With RPBE, we obtain for LiPtAl₂ in Fm-3m, #225 (compare: elements) an Eg (RPBE) of 0.00 eV.
Calculations on K₂V(BO₃)₂ in R-3m, #166 with r2SCAN+rVV10 yield a K0 of 100 GPa.
Calculations on Ni3Zn in I4/mmm with DFT-r2SCAN yield a magnetization M of 0.4 μB per atom.
With DFT-r2SCAN, we obtain for LiPt₂Al in I4/mmm, #139 a K0 of 172 GPa.
Calculations on LiRh₂Si₂ in I4/mmm, #139 with DFT-PBE yield a ρ of 5.68 g/cm^3, a decomposition energy ΔEd (compound minus competing phases) of 48 meV atom⁻¹, a cohesion energy of 5.14 eV per atom and an electronic density of states at the Fermi level N(EF) of 0.44 per eV per atom.
With r2SCAN+U, we obtain for Co2O(SeO4)Cl in P21/m a ρ of 4.00 g/cm^3 and a decomposition energy ΔEd (compound minus competing phases) of 103 meV atom⁻¹.
Calculations on MnVO₄ in I4₁md, #109 with DFT-r2SCAN yield a site magnetic moment (max.) of 2.63 μ_B, a Js of 0.82 T, a Fermi-level spin polarization magnitude of 100 % and an E(lowest non-FM order) − E(FM) of 17 meV per magnetic atom.
Experiment gives NaOsO3 (Pnma) an ordered moment of 1 μB (for Os, by neutrons and x-rays). Calculations on NaOsO₃ in R-3, #148 with DFT-r2SCAN yield a site magnetic moment (max.) of 1.18 μ_B and a Js of 0.00 T.
With DFT-r2SCAN, we obtain for Sr₂Ca₅Ir₃N₁₀ in P4mm, #99 a ρ of 5.68 g/cm^3, a decomposition energy ΔEd (compound minus competing phases) of 28 meV atom⁻¹, a cohesion energy of 4.87 eV per atom and an electronic density of states at the Fermi level N(EF) of 0.10 per eV per atom.
Calculations on NaCrF₄ in P2₁/c, #14 with r2SCAN+U fit to orders, Monte Carlo yield a T_N from exchange constants fitted to spin-configuration energies of 6 K.
With DFT-r2SCAN, we obtain for K4MnN3 in P-1 a cell volume per atom of 26 Å³/atom.
With r2SCAN+rVV10, we obtain for magnesium heptaboride in Imma, #74 a magnetization M of 0.0 μB per atom.
With r2SCAN fit to orders, Monte Carlo, we obtain for Rb₃Mn₄CuP₄ in I4/mmm, #139 (transition: Néel) a T_N from exchange constants fitted to spin-configuration energies of 555 K.
With r2SCAN+rVV10, we obtain for Ba3Zr2O5(O2)2 in Cmce an enthalpy of formation of -3.0 eV per atom.
With DFT-HSE06, we obtain for NaMgF3 in Pnma a calculated Eg of 9.6 eV.
With DFT-HSE06, we obtain for LiAg(OH)₂ in C2, #5 a magnetization M of 0.0 μB per atom.